First-principles data

Within GW (G₀W₀@PBEsol), tetragonal tungsten(VI) oxide (space group #129) is found to have a calculated minimum direct band gap of 1.217 eV. As measured, WO3 (P21/c) has a smallest direct gap of 3.5 eV (direct optical gap, photoelectrochemical).
trigonal ScBN2 (space group #156) (at a pressure of 4 GPa) was studied in PBE, where its calculated minimum direct band gap equals 2.057 eV.
orthorhombic BaSi6N8 (space group #44) ((100) biaxial strain, ε = +0.5%) was studied in r2SCAN, where its me* equals 1.11 mₑ.
wurtzite SiGe was studied in PBEsol, where its volume equals 21.2 Å3/atom.
Within PBEsol, Zr (space group Fm-3m) is found to have a bulk elastic modulus of 96 GPa. Experiment gives Zr (P63/mmc) a bulk modulus of 95.3 GPa (polycrystal, ultrasonic interferometry).
monoclinic Zr5TiN6 (space group #12) was studied in PET-MAD-S 1.6 (machine-learned potential) (remark: without LO-TO splitting), where its ω_max(Γ) equals 526 cm-1.
A free-standing 2D crystal of stannous oxide (in-plane εxx = εyy = -1%) was studied in HSE06, where its calculated minimum direct band gap equals 3.687 eV.
Within PBE0@PBE, orthorhombic ZrHf3Se8 (space group #25) is found to have a calculated minimum direct band gap of 1.783 eV.
Within PBE+D3, trigonal GaCaSiH (space group #156) (same cell size and shape as CaGaGeH) is found to have a lowest q = 0 optical phonon frequency ν_opt (minus sign if imaginary) of 138.0 cm-1.
AlSb (space group F-43m) was studied in SCAN (remark: without LO-TO splitting), where its ω_max(Γ) equals 320 cm-1. In experiments on it, the highest zone-centre phonon is 319 cm⁻¹ (infrared reststrahlen reflectivity).
Within PBE+D3(BJ), HgI2-type zinc dichloride is found to have a low-frequency dielectric constant of 5.9.
Within PBE, orthorhombic Mo3WN4 (space group #42) is found to have a DOS within ~0.2 eV of EF of 0.551 states/eV per atom.